DFT results

Mg2P2Se6 (R-3) was studied in HSE06+D3, where its theoretical band-gap energy equals 3.00 eV. Within HSEsol, LiCd$_2$AlS$_4$ (I$\bar{4}$) is found to have an enthalpy of formation of -1.09 eV/atom. Within r2SCAN, Na2MnH2O (Cc) is found to have a largest altermagnetic band splitting of 0.53 eV, an avg. altermagnetic splitting ΔE$_{avg}$ of 0.111 eV and a stabilization energy of the best altermagnetic state over the best non-altermagnetic state of 13.7 meV per magnetic atom. BiVO4 (P21/m) was studied in PBE, where its ρ$_{calc}$ equals 5.48 g/cm^3, its energy relative to competing phases equals 18 meV atom⁻¹ and its cohesive energy per atom equals 5.36 eV/atom. In experiments on BiVO4 (pucherite, Pbcn), the density is 6.63 g/cm³ (calculated from unit cell, X-ray). Within r2SCAN, Nb$_3$S$_4$ (P6$_3$/m) is found to have an enthalpy of formation of -1.30 eV/atom. Yb$_2$LuNbO$_6$ (R3) was studied in DD-r2SCANH with spin-orbit coupling, where its offset of the lowest direct gap above the band gap computed with DD-r²SCANH equals 0.00 eV. lithium calcium orthophosphate (P31c) was studied in r2SCAN0, where its enthalpy of formation equals -2.98 eV/atom. Within r2SCAN+rVV10, Hg$_2$SeO$_2$F$_2$ (P2/c) is found to have a theoretical band-gap energy of 3.55 eV. Within PBE, lithium aluminum diselenide (Pna2$_1$) is found to have a magnetic moment per atom of 0.00 μB per atom. Within r2SCAN+rVV10, NaBeP (P4/nmm) is found to have a magnetic moment per atom of 0.00 μB per atom. Within PBE, carborundum (P$\bar{6}$m2) is found to have an enthalpy of formation of -0.08 eV/atom. In experiments on SiC (β, cubic, F-43m), the formation enthalpy is -65.3 kJ/mol (298 K). Within r2SCAN, AgCo2SeCl3 (P-4m2) is found to have a current spin polarization along the optimal direction of 0.0 %, a largest altermagnetic band splitting of 0.00 eV, an avg. altermagnetic splitting ΔE$_{avg}$ of 0.000 eV and a stabilization energy of the best altermagnetic state over the best non-altermagnetic state of -24.6 meV per magnetic atom. Within r2SCAN+U, Mn(BF$_4$)F (Cmc2$_1$) is found to have a theoretical minimum direct band gap of 5.18 eV. MgBeTeS (P3m1) was studied in HSE06, where its enthalpy of formation equals -1.04 eV/atom. Within r2SCAN, TlOCl (Pmmn) is found to have an electronic part of the relative permittivity at the r²SCAN level of 4.48. SrPd2Cd (R-3m) was studied in r2SCAN, where its magnetic moment per atom equals 0.00 μB per atom. TmPdSn (Pnma) was studied in PBE, where its enthalpy of formation equals -0.89 eV/atom. Within r2SCAN+U, Cs2CuFeO4 (I-4) is found to have a volume of 18.1 A^3/atom. Ba$_3$Pb$_3$V$_4$O$_{16}$ (P1) was studied in r2SCAN, where its enthalpy of formation equals -2.60 eV/atom. MnNi4Al (Cmcm) was studied in r2SCAN, where its magnetic moment per atom equals 0.85 μB per atom. Within r2SCAN, Sr$_3$Cr$_2$O$_8$ (R$\bar{3}$m) is found to have a highest magnetic moment on any atom of 0.75 Bohr magnetons and an absolute value of the spin polarization at E$_F$ of 100 %. Within r2SCAN+rVV10, BaCaI$_3$ (Cmc2$_1$) is found to have a magnetic moment per atom of 0.00 μB per atom. Sc$_3$Si$_2$ (Pnma) (no spin) was studied in PBE, where its theoretical band-gap energy equals 0.00 eV. ErNiGa (Pnma) was studied in PBE, where its bulk modulus B$_0$ equals 96 GPa. Within r2SCAN, ScCr$_2$Al$_4$ (I4/mmm) (no spin) is found to have a ρ$_{calc}$ of 4.09 g/cm^3, a cohesive energy per atom of 3.83 eV/atom and a density of states at the Fermi level of 0.60 per eV per atom. Within r2SCAN, Sc2RhSi2 (Immm) is found to have an enthalpy of formation of -0.99 eV/atom. manganic chloride (R$\bar{3}$c) was studied in r2SCAN+U, where its magnetic moment per atom equals 1.00 μB per atom. CsTlY$_2$Se$_4$ (P2/m) was studied in r2SCAN+rVV10, where its volume equals 30.4 A^3/atom. Cr$_2$B$_3$ (Cmcm) was studied in r2SCAN, where its ρ$_{calc}$ equals 5.60 g/cm^3. When it is measured, the density is 5.6 g/cm³ (theoretical density). Pd$_2$CdZn (I4/mmm) (no spin) was studied in r2SCAN, where its volume equals 15.5 A^3/atom. Within r2SCAN+U, manganous fluoride (Pa$\bar{3}$) is found to have a volume of 12.0 A^3/atom. In experiments on MnF2 (P42/mnm), the volume is 13.10 Å³/atom (diffraction). Within r2SCAN, LaHgGa (P6$_3$mc) is found to have an enthalpy of formation of -0.69 eV/atom.